Within MACE-MPA-0 (machine-learned potential), intermetallic NbNi (No. 63) (remark: without LO-TO splitting) is found to have a highest zone-center phonon of 208 cm-1.

Within DFT-LDA, CaTlSeCl (No. 160) (remark: without LO-TO splitting) is found to have a highest zone-center phonon of 230 cm-1.

Within DFT (PBEsol), YNiB2 (Amm2) (remark: without LO-TO splitting) is found to have a highest zone-center phonon of 1010 cm-1.

InGa₃As₂Sb₂ (No. 38) (at 2 GPa) was studied in PET-OMAD-S (machine-learned potential) (remark: without LO-TO splitting), where its highest zone-center phonon equals 240 cm-1.

Within DFT (PBEsol), La₄O₄TeS (No. 65) (+1.6% biaxial strain in the (100) plane) (remark: without LO-TO splitting) is found to have a highest zone-center phonon of 528 cm-1.

Al₃GaS₄Te₂ (No. 8) was studied in SevenNet-0 (machine-learned potential) (remark: without LO-TO splitting), where its highest zone-center phonon equals 463 cm-1.

Within MACE-MPA-0 (machine-learned potential), wurtz-kesterite Ag₂ZnSiS₄ (remark: without LO-TO splitting) is found to have a highest zone-center phonon of 483 cm-1.

Within r2SCAN meta-GGA, As₃BN₄ (No. 215) (remark: without LO-TO splitting) is found to have a highest zone-center phonon of 760 cm-1.

Within DFT (PBEsol), ZrTi2CuO (I4/mcm) (remark: without LO-TO splitting) is found to have a highest zone-center phonon of 600 cm-1.

MoPAs (No. 36) (-0.75% biaxial strain in the (001) plane) was studied in DFT (PBEsol) (remark: without LO-TO splitting), where its highest zone-center phonon equals 446 cm-1.

Within PET-OMat-S (machine-learned potential), bismuth dioxide (No. 15) (-0.8% uniaxial strain along [100]) (remark: without LO-TO splitting) is found to have a highest zone-center phonon of 630 cm-1.

Within DFT (PBEsol), Ba₂SrHf₃O₉ (barium strontium hafnium oxide) (No. 164) (remark: without LO-TO splitting) is found to have a highest zone-center phonon of 809 cm-1.

Within r2SCAN meta-GGA, T′-phase lanthanum cuprate (+1% biaxial strain in the (110) plane) (remark: without LO-TO splitting) is found to have a highest zone-center phonon of 486 cm-1. Experimentally, unstrained La2CuO4 (Cmce) has a highest zone-centre phonon of 684 cm⁻¹ (10 K, infrared reflectance with Kramers-Kronig analysis).

Within HSE06 hybrid DFT, Ba₃GeSn₂O₉ (No. 164) (remark: without LO-TO splitting) is found to have a highest zone-center phonon of 768 cm-1.

Within PET-OMAD-S (machine-learned potential), ZrIrP (F-43m) (remark: without LO-TO splitting) is found to have a highest zone-center phonon of 252 cm-1.

Within Stillinger-Weber (force field), Cd₂Hg₂SeTe₃ (No. 156) (remark: without LO-TO splitting) is found to have a highest zone-center phonon of 204 cm-1.

Na₂PdH₆ (sodium palladium hydride) (No. 225) was studied in DFT (PBEsol) (remark: without LO-TO splitting), where its highest zone-center phonon equals 1963 cm-1.

Within DFT (PBEsol), AgCNS (No. 15) (+4.5% shear strain between [010] and [100]) (remark: without LO-TO splitting) is found to have a highest zone-center phonon of 2143 cm-1. In the lab, unstrained AgCNS (C2/c) shows a highest zone-centre phonon of 2150 cm⁻¹ (powder, Raman).

Within r2SCAN meta-GGA, WC-type zirconium monosulfide (remark: without LO-TO splitting) is found to have a highest zone-center phonon of 322 cm-1.

Mg₃HgO₄ (magnesium mercury oxide) (No. 44) was studied in r2SCAN meta-GGA (remark: without LO-TO splitting), where its highest zone-center phonon equals 611 cm-1.

Within DFT (PBEsol), copper zinc silicon sulfide (No. 7) (-1.2% biaxial strain in the (100) plane) (remark: without LO-TO splitting) is found to have a highest zone-center phonon of 513 cm-1.

AgCd₂InS₄ (silver cadmium indium sulfide) (No. 121) (-4.5% biaxial strain in the (001) plane, other dimensions held) was studied in DFT (PBEsol) (remark: without LO-TO splitting), where its highest zone-center phonon equals 351 cm-1.

MgZn₂P₂ (magnesium zinc phosphide) (No. 164) was studied in DFT (PBEsol) (remark: without LO-TO splitting), where its highest zone-center phonon equals 296 cm-1.

LiBa₄CuC₂O₁₀ (No. 121) (-0.75% uniaxial strain along [100]) was studied in r2SCAN meta-GGA (remark: without LO-TO splitting), where its highest zone-center phonon equals 1461 cm-1.